## zinc-blende InP (F-43m), +1% uniaxial strain along [111]
PET-MAD-S 1.6+D3(BJ) (machine-learned potential) results
remark: without LO-TO splitting
highest Γ-point phonon frequency: 296 cm⁻¹
experiment: unstrained InP (zinc blende, F-43m): highest zone-centre phonon = 305 cm⁻¹ (single crystal, 300 K, Raman scattering)